Simulation summary

Crystal; Space group; System; Functional; Remark; Result; measured
SrMg2O3; #71; -; rigid-ion Morse (force field); -; volume per atom 12.4 A^3/atom; -
Ag2Ga2STe3; #5; -; HSE06; -; formation energy per atom -0.44 eV/atom; -
Pd2AuAgSn4(10-10) surface; #164; 10.8 Å thick layer; r2SCAN; -; "average nearest-neighbor distance ⟨dNN⟩ 2.721 angstrom; slab thickness d between the centres of the outermost atoms 9.399 angstrom; shortest interatomic contact 2.667 angstrom"; -
silver thiophosphate (Ag3PS4); #31; vanadium replacing P, 1 of 4 replaced; DSH; -; "theoretical max. energy gap near EF 2.519 eV; theoretical energy gap between occupied and unoccupied states 2.519 eV"; undoped Ag3PS4 (Pmn21): optical gap 2.43 eV (at room temperature, by diffuse reflectance)
ZrWGe; #62; -; HSE06; -; density of electronic states g(E) within roughly 0.4 eV on either side of the Fermi level 0.328 states/eV per atom; -
Ti2V3Al; #38; -; PET-MAD-S 1.6 (machine-learned potential); -; compression modulus 126 GPa; -
Ti2Rh5Si; #55; neutral antisite Rh on the Si sublattice (Rh_Si), 32-site supercell; r2SCAN; -; "average outward displacement of the defect's nearest neighbors 0.011 angstrom; maximum atomic displacement in the host lattice 0.205 angstrom"; -
KAlSTe; #24; -; r2SCAN; -; "Hill-averaged shear modulus GH 12.45 GPa; isotropic Young's modulus in the Voigt–Reuss–Hill (VRH) scheme 32.44 GPa; polycrystalline Poisson's ratio ν (Hill average) 0.303; aggregate compressional wave velocity VP 3.809 km/s; transverse wave speed cT in a polycrystalline solid 2.026 km/s; elastic-constant Debye temperature TD 214.8 K"; -
Cs2CuAuBr6(100) surface; #139; 15.1 Å thick layer; PBEsol; -; conduction band minimum below the vacuum level 5.13 eV; -
HfFe5; #216; Cu replacing Fe (Cu_Fe) (16-fold site), 1 of 20 replaced; PBEsol; -; "density of electronic states g(E) within roughly 0.4 eV on either side of the Fermi level 0.931 states/eV per atom; spin polarization near EF -19.74 %; net spin magnetisation per cell 35.85 μB; maximum atom-resolved spin moment 2.820 μB"; -
CuIn4AlSe8; #111; -; PET-MAD-S 1.6 (machine-learned potential); -; "elastic tensor component C44 26.81 GPa; polycrystalline Poisson's ratio ν (Hill average) 0.261"; -
C15 TiCo2; Fd-3m; Mg substituting for Ti, 1 in 8; TPSS; doubtful: it includes the strain energy of another functional's geometry; energy of substitution 1.14 eV; -
Cu3AuIn5Sn3; #8; -; MACE-MPA-0 (machine-learned potential); -; compression modulus 59 GPa; -
TiNbSi2As2; #99; neutral Si monovacancy (V_Si), 24-site supercell; r2SCAN; -; density of electronic states g(E) within roughly 0.4 eV on either side of the Fermi level 0.353 states/eV per atom; -
TiMnGaC; #187; B replacing C (B_C), 1 of 8 replaced; PBEsol; -; "density of electronic states g(E) within roughly 0.4 eV on either side of the Fermi level 0.596 states/eV per atom; spin polarization near EF -17.61 %; net spin magnetisation per cell 8.032 μB; maximum atom-resolved spin moment 1.113 μB"; -
RuAgF6; R-3; neutral Ru vacancy, 32-atom cell, from the pure elements; PET-OMat-S+D3(BJ) (machine-learned potential); -; formation energy 8.80 eV; -
TaIrO4(100) surface; #12; 17.8 Å thick layer; r2SCAN; -; ionisation energy 6.51 eV; -
Sr2CdO3; P-3m1; (10-10) surface, 12.3 Å film; r2SCAN; -; ionisation energy 4.00 eV; -
KCuSe; P63/mmc; (11-20) surface, 6.2 Å film; HSE06; -; theoretical Eg^dir 2.623 eV; -
HfSeTe; C2/m; -; optB88-vdW; doubtful: the average over energy may be far from the value at the Fermi level itself, and can even change the other way; density of electronic states g(E) within roughly 0.4 eV on either side of the Fermi level 0.150 states/eV per atom; -
TlF; -; (010) film, about 9 Å thick, with Cs for the outermost Tl; HSE06; -; ionisation energy 4.86 eV; -
Mg3La3PdIn2; P-62m; (10-10) surface, 13.2 Å film; r2SCAN; -; E_surf 1.03 J/m^2; -
TlMnAlF6; P312; -; PBEsol+U; -; "theoretical max. energy gap near EF 4.346 eV; theoretical energy gap between occupied and unoccupied states 4.346 eV"; -
Ca2Cu3Zn; #69; La replacing Ca (La_Ca) (next to 10 Cu and 2 Zn), 1 of 12 replaced; r2SCAN; -; density of electronic states g(E) within roughly 0.4 eV on either side of the Fermi level 0.477 states/eV per atom; -